Simulation summary

Na2RbRhCl6 (No. 146)
functional: DFT-PBEsol
calculated bandgap energy: 1.83 eV

MgHg2Se2Te (No. 44)
functional: CAM-B3LYP
calculated bandgap energy: 3.12 eV

VTa2Nb2 (No. 12)
functional: DFT-r2SCAN
calculated bandgap energy: 0.00 eV

chalcopyrite zinc germanium phosphide, -0.5% biaxial strain in the (110) plane
functional: HSEsol+SOC
calculated bandgap energy: 1.78 eV
measured: unstrained ZnGeP2 (I-42d): band gap 2.2 eV

BaTlS6I (No. 187)
functional: DFT-HSE06
calculated bandgap energy: 0.00 eV

Ti2SiN (R3m)
functional: DFT-HSE06
calculated bandgap energy: 0.00 eV

InGa2P3 (No. 36)
functional: PBEsol+D3
calculated bandgap energy: 1.17 eV

ordered SrTe0.25Se0.75 (No. 166)
functional: RS-DDH+SOC
calculated bandgap energy: 2.71 eV

TaGeSi (No. 12)
functional: DFT-PBEsol
calculated bandgap energy: 0.00 eV
measured: TaGeSi (phase not stated): band gap 0 eV (metallic, no gap)

lanthanum monosilicide (No. 62), on the lattice of ZrSi
functional: r²SCAN+rVV10
calculated bandgap energy: 0.00 eV

Ga2SiSe (No. 122), +1% biaxial strain in the (100) plane, other dimensions held
functional: DFT-HSE06
calculated bandgap energy: 1.68 eV

RbAg3Se2 (No. 164)
functional: r²SCAN50
calculated bandgap energy: 4.83 eV

Ag2CuRu (No. 99)
functional: HSE03
calculated bandgap energy: 0.00 eV

InB3N4 (P-43m), +1% biaxial strain in the (111) plane
functional: DFT-PBEsol
calculated bandgap energy: 3.30 eV

wolframite-type magnesium molybdate
functional: rVV10
calculated bandgap energy: 2.41 eV
measured: MgMoO4 (C2/m): band gap 4.97 eV (single crystal, optical absorption edge)

Mg2STe (R3m)
functional: B3LYP
calculated bandgap energy: 2.79 eV